Calculated properties

Crystal & Symmetry & Method & Result & observed \\
\hline
ZnAl3TiN5 & P3m1 & HSE06 hybrid DFT & calculated energy gap 2.23 eV & - \\
K2Al2Sb2O7 & P-3m1 & DFT (PBE) & volume per atom 18.0 A^3/atom & volume 17.00 Å³/atom (293 K, diffraction) \\
RbGaF$_{4}$ & Pmmn, no. 59 & r2SCAN meta-GGA & volume per atom 14.6 A^3/atom & - \\
BiMnO2(OH) & Cc & BEEF-vdW & volume per atom 14.1 A^3/atom & - \\
Ac$_{2}$CoScO$_{6}$ & Fm$\bar{3}$m, no. 225 & DFT (PBEsol) & magnetization M 0.00 μ_B/atom & - \\
GeAs & R3m, no. 160 & r²SCAN+D4 & volume per atom 24.4 A^3/atom & - \\
Co$_{3}$Ga$_{2}$Sn & P$\bar{6}$m2, no. 187 & r2SCAN meta-GGA & volume per atom 15.4 A^3/atom & - \\
PdGa$_{2}$S$_{4}$ & P4$_{2}$/mnm, no. 136 & r²SCAN+rVV10 & ρ 4.12 g cm⁻³; energy relative to the most stable decomposition products 32 meV/atom; energy of cohesion 3.94 eV atom⁻¹ & - \\
tolbachite (CuCl$_{2}$) & - & r²SCAN+D4 & ρ 3.44 g cm⁻³; energy relative to the most stable decomposition products -154 meV/atom & density 3.4 g/cm³ (monoclinic, 298 K) \\
NaCa4SnSi2 & I4/mcm & r2SCAN meta-GGA & formation energy -0.56 eV atom⁻¹ & - \\
Ba$_{2}$PdTiO$_{6}$ & Fm$\bar{3}$m, no. 225 & r2SCAN meta-GGA & volume per atom 12.8 A^3/atom & - \\
LuNiGa & Pnma, no. 62 & r2SCAN meta-GGA & magnetization M 0.00 μ_B/atom & - \\